Calculated properties

Calculations on L12 CrPt3 with vdW-DF-cx yield a length of lattice vector a of 3.873 Å. In experiments on CrPt3 (Pm-3m), a = 3.874 Å (quoted Cr-Cr distance along the cube edge).
With r2SCAN+rVV10, we obtain for NbCo3 in P63mc a μ_spin(Nb) of 0.30 μB and a μ_spin(Co) of 1.80 μB.
Calculations on KBO2 in R-3c with MS2 yield a ΔHf of -2.33 eV/atom. In experiments on it, the formation enthalpy is -981.6 kJ/mol (298.15 K).
Calculations on Y3Ga5O12 in Ia-3d with r2SCAN+D3 yield an electronic part of the relative permittivity (εel) of 3.83. Experimentally, Y3Ga5O12 (Ia-3d) has an electronic permittivity of 3.72 (garnet).
With BEEF-vdW, we obtain for tetragonal BiOBr in P4/nmm a length of lattice vector a of 3.981 Å and a unit cell dimension c of 8.967 Å. Measurements on BiOBr (P4/nmm) find a = 3.915, c = 8.076 Å (tetragonal).
With r2SCAN+D4, we obtain for Ti2InC MAX phase a ΔHf of -0.81 eV/atom.
Calculations on β′-CuZn with LAK yield a C33 of 136 GPa, a C44 of 94.2 GPa and a C66 of 94.2 GPa. In experiments on it, the C44 is 82.4 GPa (bcc, single crystal, ordered).
Calculations on lithium iodide (LiI) in Fm-3m with BEEF-vdW yield a V/N of 27.6 Å3/atom. In the lab, it shows a volume of 27.00 Å³/atom (diffraction).
Calculations on spinel MnV2O4 with revPBE yield a length of lattice vector a of 8.546 Å. Measurements on it find a = 8.522 Å (cubic spinel, 298 K).
Calculations on orthorhombic gadolinium aluminate with r2SCAN+D4 yield a V/N of 10.3 Å3/atom. In the lab, GdAlO3 (Pnma) shows a volume of 10.38 Å³/atom (295 K, diffraction).
With LDA, we obtain for Sm4GaSbS9 in Aea2 a length of lattice vector a of 13.436 Å, a lattice parameter b of 13.693 Å and a unit cell dimension c of 13.983 Å. When Sm4GaSbS9 (Aea2) is measured, a = 13.64, b = 13.983, c = 14.166 Å (293 K, diffraction, on the paper's own axes).
With r2SCAN0, we obtain for La3CuO2S3 in Pnma a V/N of 19.3 Å3/atom. Experiment gives it a volume of 19.20 Å³/atom (diffraction).
Calculations on BaTe4O9 in C2/c with HSE06+D3 yield a ΔHf of -1.39 eV/atom.
Calculations on A15 V3Ir with HSEsol yield a V/N of 12.9 Å3/atom. Experimentally, V3Ir (Pm-3n) has a volume of 13.70 Å³/atom (diffraction).
Calculations on Tb3Fe5O12 in Ia-3d with r2SCAN (remark: 4f moments left out) yield a μ_spin(Fe) of 3.83 μB.
Calculations on CsAg5Te3 in P42/mnm with HSE06+D3 yield a length of lattice vector a of 14.363 Å and a unit cell dimension c of 4.480 Å. In experiments on it, a = 14.672, c = 4.601 Å (diffraction).
Calculations on ytterbium hexaboride (YbB6) in Pm-3m with r2SCAN0 yield a calculated minimum direct band gap of 0.52 eV. In experiments on YbB6 (Pm-3m), the band gap is 0.3 eV (approximate, between B 2p valence and Yb 5d conduction states).
Calculations on bismuth tantalate (BiTaO4) in Pnna (on the r2SCAN structure) with HSE06 yield a calculated band gap of 4.46 eV. Measurements on BiTaO4 (phase not stated) find a band gap of 2.7 eV.
Calculations on CsH2PO4 in P21/m with BLYP yield a ΔHf of -1.80 eV/atom. As measured, it has a formation enthalpy of -374 kcal/mol (298 K).
With optB88-vdW, we obtain for NaMnF3 in Pnma a V/N of 12.7 Å3/atom. Experimentally, NaMnF3 (Pnma) has a volume of 12.76 Å³/atom (diffraction).
Calculations on β-cadmium tellurite in Pnma with HSE06+D3 yield a length of lattice vector a of 7.358 Å, a lattice parameter b of 14.388 Å and a unit cell dimension c of 10.954 Å. Experimentally, it has a = 7.458, b = 14.522, c = 11.046 Å (293 K, diffraction, on the paper's own axes).
With HSE06, corrected for spin-orbit coupling, we obtain for full-Heusler Ni2ZrSn a ΔHf of -0.59 eV/atom.
Calculations on B2 ruthenium aluminide with r2SCAN yield a ΔHf of -0.71 eV/atom. Experiment gives it a formation enthalpy of -109 kJ/mol, or -0.5649 eV/atom (calorimetry).
Calculations on wurtzite cadmium sulphide with HSEsol (remark: without LO-TO splitting) yield an ω_max(Γ) of 306 cm-1. In experiments on CdS (F-43m), the highest zone-centre phonon is 246 cm⁻¹ (film, 4.1 nm, 100 K, in situ resonant Raman).
Calculations on chrysoberyl (beryllium aluminum oxide) with r2SCAN+rVV10 yield a shear modulus (isotropic average) of 165 GPa, a Young's modulus (isotropic average) of 403 GPa, a ν (polycrystalline) of 0.219, a C11 of 450 GPa, a C12 of 128 GPa and a C13 of 112 GPa. In experiments on it, the shear modulus is 160 GPa (single crystal, aggregate average of measured single-crystal elastic constants), the Young's modulus is 470 GPa (chrysoberyl, single crystal, approximate value) and the Poisson's ratio is 0.3.
Calculations on C15 LaRu2 with B3LYP yield a V/N of 19.9 Å3/atom. Experiment gives LaRu2 (Fd-3m) a volume of 19.05 Å³/atom (diffraction).
Calculations on RbSc(SeO3)2 in P6_3mc with r2SCAN+D3 yield a ΔHf of -1.92 eV/atom.
With PBEsol, we obtain for wurtzite InN in P63mc a V/N of 15.5 Å3/atom. In the lab, it shows a volume of 15.39 Å³/atom (diffraction).
Calculations on pyrite-type platinum diarsenide with PBE yield a longitudinal sound velocity of 4.91 km/s, a transverse sound velocity of 2.86 km/s and a T_Debye of 354 K. In the lab, it shows a Debye temperature of 325 K (approximate).
With DD-r2SCANH with spin-orbit coupling, we obtain for PbFCl-type lanthanum oxychloride (on the r2SCAN structure) a calculated minimum direct band gap of 6.67 eV.
With HSE06, we obtain for cubic thallic oxide a V/N of 14.7 Å3/atom. Experiment gives Tl2O3 (Ia-3) a volume of 14.62 Å³/atom (diffraction).
With B3LYP, we obtain for magnesium tantalate (MgTa2O6) in P4_2/mnm a calculated band gap of 4.67 eV. In the lab, MgTa2O6 (P42/mnm) shows a band gap of 4.28 eV (absorption edge in optical transmission).